Simulation summary

| Compound | Symmetry | System | Functional | Remark | Result | experimental value |
|---|---|---|---|---|---|---|
| ordered W0.75Mo0.25Si2 | Cmmm | - | LDA | - | average DOS within approximately ±0.4 eV of the Fermi level 0.132 states/eV per atom | - |
| dhcp Co | - | (0001) facet, film thickness 4.0 Å | LDA | - | magnetic moment per atom 1.6 μB/atom | - |
| ScCu2InO4 | P-3m1 | - | MACE-MPA-0 (machine-learned potential) | - | single-crystal elastic constant C44 15.24 GPa | - |
| Mn2Sb | P4/nmm | - | PBEsol | not the ground state | magnetic moment per atom 1.6 μB/atom | net moment 0.58 μB/atom (roughly, on a bulk sample) |
| ordered Hf0.75Zr0.25S2 | P-3m1 | neutral interstitial H atom (H_i), 36-site supercell | rVV10 | - | maximum displacement of a host atom from its unrelaxed position 0.130 Å | - |
| TaNS | P4/nmm | - | r2SCAN | - | volume 13 Å^3/atom | - |
| Sc2SeTe2 | - | neutral Se vacancy in a sheet, 35-atom cell, from the pure elements | PBE | doubtful: it includes the strain energy of another functional's geometry | formation energy E_f 3.7 eV | - |
| CrB-type NiB | - | neutral Ni vacancy (VNi), 24-site supercell | r2SCAN | - | average DOS within approximately ±0.4 eV of the Fermi level 0.299 states/eV per atom | - |
| alpha-HAlO2 | - | (010) facet, film thickness 7.1 Å | PBE | - | calculated bandgap 3.9 eV | - |
| tetragonal AgGaS2 | - | - | HSE06 | - | calculated bandgap 2.2 eV | band gap 2.64 eV (chalcopyrite, 298 K, direct) |
| LiBiTi2O6 | R3 | - | PBEsol | - | volume 11 Å^3/atom | - |
| AgInBi | Imm2 | (010) facet, film thickness 8.4 Å | r2SCAN | - | average DOS within approximately ±0.2 eV of the Fermi level 0.521 states/eV per atom | - |